Simulation summary

monoclinic AlN4Sc2Y (P2/m) was studied in PBEsol, where its lowest optical phonon frequency at Γ (imaginary shown as negative) equals -88.98 cm^-1. Within MACE-MPA-0 (machine-learned potential), tetragonal CoFe2Ni8Pd (P4/mmm) is found to have a lowest optical phonon frequency at Γ (imaginary shown as negative) of 102.7 cm^-1. Within PBE, ZrTa (P-3m1) is found to have a lowest optical phonon frequency at Γ (imaginary shown as negative) of -87.37 cm^-1. fluorite-type cobalt disilicide (Fm-3m) was studied in GFN1-xTB (tight binding), where its lowest optical phonon frequency at Γ (imaginary shown as negative) equals 308.2 cm^-1. Within PET-MAD-S 1.6 (machine-learned potential), trigonal AlGaInP3 (P3m1) is found to have a lowest optical phonon frequency at Γ (imaginary shown as negative) of 58.59 cm^-1. orthorhombic sodium tetrabromogallate (Cmcm) was studied in PET-OMAD-S+D3(BJ) (machine-learned potential), where its lowest optical phonon frequency at Γ (imaginary shown as negative) equals 11.96 cm^-1. tetragonal CCd2PY (P4mm) was studied in PET-OMAD-S (machine-learned potential), where its lowest optical phonon frequency at Γ (imaginary shown as negative) equals 31.92 cm^-1. L12 Ni3Pd was studied in PBE, where its lowest optical phonon frequency at Γ (imaginary shown as negative) equals 159.4 cm^-1. Within PBE+D3(BJ)+U, tetragonal O2SnZn (P4mm) is found to have a lowest optical phonon frequency at Γ (imaginary shown as negative) of 151.1 cm^-1, an ε∞ (isotropic average) of 5.705 and a mean long-wavelength refractive index of 2.389. Within PET-MAD-S 1.6 (machine-learned potential), trigonal AuGaSeTe (P3m1) is found to have a lowest optical phonon frequency at Γ (imaginary shown as negative) of 29.46 cm^-1. monoclinic Bi2CoFeO6 (C2/m) was studied in PET-OMat-S (machine-learned potential), where its lowest optical phonon frequency at Γ (imaginary shown as negative) equals -194.8 cm^-1. Within PET-OMAD-S (machine-learned potential), monoclinic Ge3N8SiZr2 (Cm) is found to have a lowest optical phonon frequency at Γ (imaginary shown as negative) of 88.59 cm^-1. wurtzite indium antimonide (P6_3mc) (ε = +1.5% along [1-100], all other strain components zero) was studied in r2SCAN, where its lowest optical phonon frequency at Γ (imaginary shown as negative) equals 32.53 cm^-1. Within PBE, tetragonal PZT 50/50 (P4mm) ([001] axis strained uniaxially by -3%) is found to have a lowest optical phonon frequency at Γ (imaginary shown as negative) of 39.58 cm^-1, an ε∞ (isotropic average) of 6.347, a mean long-wavelength refractive index of 2.519 and an optical birefringence (extraordinary minus ordinary) of -0.084. When PbZr0.5Ti0.5O3 (alloy, P4mm) is measured, the refractive index is 2.54 (film, ellipsometry at 633 nm). When PbZr0.5Ti0.5O3 (perovskite, P4mm) is measured, the electronic permittivity is 5.64 (film, spectroscopic ellipsometry). rhombohedral yttrium orthoaluminate (R32) was studied in r2SCAN, where its lowest optical phonon frequency at Γ (imaginary shown as negative) equals 124.5 cm^-1. hexagonal gallium arsenide (P6_3mc) (at the lattice parameters of GaP) was studied in PBEsol, where its lowest optical phonon frequency at Γ (imaginary shown as negative) equals 33.67 cm^-1. trigonal AuSbTe2 (P3m1) was studied in SevenNet-0 (machine-learned potential), where its lowest optical phonon frequency at Γ (imaginary shown as negative) equals 12.25 cm^-1. BAlAsSb (R3m) was studied in PET-OMat-S (machine-learned potential), where its lowest optical phonon frequency at Γ (imaginary shown as negative) equals 77.53 cm^-1. Within LDA, Sr2HfSnO6 (I4/m) is found to have a lowest optical phonon frequency at Γ (imaginary shown as negative) of -71.65 cm^-1. Within PBE+D3(BJ), 3C-silicon carbide (F-43m) (ε = -1.5% along [001], all other strain components zero) is found to have a lowest optical phonon frequency at Γ (imaginary shown as negative) of 806.6 cm^-1. trigonal CaCd2P2 (P-3m1) ([11-20] axis strained uniaxially by +0.8%) was studied in PBEsol, where its lowest optical phonon frequency at Γ (imaginary shown as negative) equals 75.24 cm^-1. Within PET-OMat-S (machine-learned potential), WCu (P4/nmm) is found to have a lowest optical phonon frequency at Γ (imaginary shown as negative) of 21.96 cm^-1. Within MACE-MPA-0+D3(BJ) (machine-learned potential), hexagonal MoSSe (P-6m2) is found to have a lowest optical phonon frequency at Γ (imaginary shown as negative) of 20.83 cm^-1. HgZnTe2 (P-4m2) (-2.25% uniaxial strain along [110]) was studied in PET-OMat-S+D3(BJ) (machine-learned potential), where its lowest optical phonon frequency at Γ (imaginary shown as negative) equals 26.50 cm^-1. Within PET-OMat-S (machine-learned potential), rhombohedral IrO3Ti (R3c) is found to have a lowest optical phonon frequency at Γ (imaginary shown as negative) of 115.1 cm^-1. Within LDA, hexagonal IPW (P-6m2) is found to have a lowest optical phonon frequency at Γ (imaginary shown as negative) of 38.55 cm^-1. Within SevenNet-l3i5 (machine-learned potential), tetragonal O9PbSr3Zr2 (P4/mmm) is found to have a lowest optical phonon frequency at Γ (imaginary shown as negative) of -87.31 cm^-1. Within PBEsol, trigonal NaOSY (P3m1) (at the lattice parameters of YAgOS) is found to have a lowest optical phonon frequency at Γ (imaginary shown as negative) of -143.6 cm^-1. Within PBE+D3(BJ), InGa3Se4 (P3m1) (+2.4% uniaxial strain along [11-20]) is found to have a lowest optical phonon frequency at Γ (imaginary shown as negative) of 19.88 cm^-1. ReMoO6 (P2/m) was studied in PET-OMat-S (machine-learned potential), where its lowest optical phonon frequency at Γ (imaginary shown as negative) equals -179.4 cm^-1. cubic GeHf5N8 (F-43m) was studied in PET-OMAD-S (machine-learned potential), where its lowest optical phonon frequency at Γ (imaginary shown as negative) equals 66.88 cm^-1. tetragonal CsHf2LaO6 (P4/mmm) was studied in MACE-MPA-0 (machine-learned potential), where its lowest optical phonon frequency at Γ (imaginary shown as negative) equals -78.28 cm^-1.